compound & space group & case & method & result & experiment \\
\hline
Ca$_8$SnO$_6$ & #65 & - & r2SCAN meta-GGA & energy of formation -2.5 eV/atom & - \\
LiGaGeS$_4$ & #82 & - & DD-r2SCANH with spin-orbit coupling & excess of the least direct gap over the band gap by DD-r2SCANH 0.20 eV & - \\
VO$_2$(ClO$_2$) & #1 & - & r2SCAN, of the electrons alone, at long wavelengths & birefringence 0.480; refractive index 2.145 & - \\
MoCo$_2$Al$_2$Ge$_3$ & #2 & - & r2SCAN meta-GGA & volume 14 Å³/atom & - \\
BaB$_8$O$_6$ & #12 & - & r2SCAN meta-GGA & density 3.19 g/cm³; energy above competing phases 275 meV/atom; cohesive energy 6.29 eV/atom & - \\
MgCdGeSe$_4$ & #62 & start: r²SCAN & G0W0 from r2SCAN & least direct gap by G0W0 from r2SCAN 2.37 eV; excess of the least direct gap over the band gap by G0W0 from r2SCAN 0.00 eV & - \\
Tb$_2$GeTe & #166 & - & PBEsol, quasi-harmonic to first order & mean linear thermal expansion at 300 K by PBEsol 11.0 10⁻⁶/K; mean linear thermal expansion from 300 to 1000 K by PBEsol 11.2 10⁻⁶/K; mean Grüneisen parameter at 300 K by PBEsol 1.44; thermal pressure coefficient at 300 K by PBEsol 2.19 MPa/K & - \\
Ag$_3$GeS$_3$Cl & #36 & - & a switching path (energies and Berry phases in r2SCAN) & ideal switching field 53.7 MV/cm & - \\
Heusler Co$_2$TiAl & - & - & r2SCAN meta-GGA & spin polarisation of the current, negative for the minority spin 0.0 %; lowest plasma frequency of any direction 3.93 eV; highest plasma frequency of any direction 3.93 eV; resistivity times mean free path 17.6 10⁻¹⁶ Ω m²; resistivity times mean free path, along the best axis 17.6 10⁻¹⁶ Ω m²; resistivity times mean free path, along the worst axis 17.6 10⁻¹⁶ Ω m² & - \\
CsScCl$_3$ & #194 & - & DFT (PBE) & volume 31 Å³/atom & volume 28.28 Å³/atom (diffraction) \\
KTlCl2 & P4/mmm & - & HSE06 hybrid DFT & theoretical band gap 3.4 eV & - \\
LiGeCl$_3$ & #148 & - & HSE06 hybrid DFT & theoretical least direct gap 4.98 eV & - \\
Ta$_3$W$_5$ReRu & #99 & wavelength: 633, thickness: 10 & DFT (PBE) & least plasma energy over polarisations 3.22 eV; reflectance at 633 nm 58 %; plasmonic quality −ε1/ε2 at 633 nm 0.03; lightness L* 79; redness a* 3; yellowness b* 0.00 & - \\
BaS2 & I4/mcm & - & r2SCAN meta-GGA & volume 28 Å³/atom & BaS2 (C2/c): volume 29.04 Å³/atom (diffraction) \\
KLaO$_2$ & #166 & - & r2SCAN meta-GGA & rise of pressure for each kelvin at fixed volume and 300 K by r2SCAN 2.95 MPa/K; absolute value of the change of pressure for each kelvin at fixed volume and 300 K by r2SCAN 2.95 MPa/K & - \\
ThSi2-type BaGe$_2$ & - & - & r2SCAN meta-GGA & volume 28 Å³/atom & volume 27.93 Å³/atom (diffraction) \\